DFT results

When Sc8ThSi2S9 (C2/m) is calculated with r²SCAN, the V/N is 21.1 Å^3/atom. When ZnUHf22O24N16 (Pm) is calculated with r2SCANh, the V/N is 13.9 Å^3/atom. When GdIn3Ga8ClF35 (P1) is calculated with r²SCAN, the V/N is 13.1 Å^3/atom. We ran r²SCAN on RbScZr2O2N2 (P63mc) and found that its V/N is 13.3 Å^3/atom. In experiments on Sr2Ta2O7 (Cmc21), the volume is 13.84 Å³/atom (diffraction). When Sr2Ta2O7 (Fd-3m) is calculated with r²SCAN, the V/N is 13.7 Å^3/atom. When ScIn2Se4 (R-3m) is calculated with rev-vdW-DF2, the V/N is 27.7 Å^3/atom. In the lab, Al4SiC4 (P63mc) shows a volume of 11.20 Å³/atom (298 K, diffraction). We ran LDA on Al4SiC4 (Pmmn) and found that its V/N is 10.9 Å^3/atom. When CdBe3Se4 (Pna21) is calculated with r2SCAN+rVV10, the V/N is 19.3 Å^3/atom. We ran HSE06 on Ca2LaGa3ZrSi2O14 (C2) and found that its V/N is 12.8 Å^3/atom. We ran r²SCAN on ScZr2Co3Sb3 (Imm2) and found that its V/N is 18.6 Å^3/atom. When CsZr9O6N6 (P-62m) is calculated with r²SCAN, the V/N is 15.5 Å^3/atom. We ran r2SCAN+rVV10 on HfNF (P4/mmm) and found that its V/N is 13.1 Å^3/atom. We ran r2SCAN+rVV10 on Si24O47 (P2) and found that its V/N is 14.2 Å^3/atom. We ran r²SCAN on Hf3GeSi2O12 (C2/c) and found that its V/N is 9.9 Å^3/atom. When Cu3Sn4I (R-3m) is calculated with r2SCAN+rVV10, the V/N is 22.4 Å^3/atom. When HfCoGe (Pnma) is calculated with r²SCAN, the V/N is 15.1 Å^3/atom.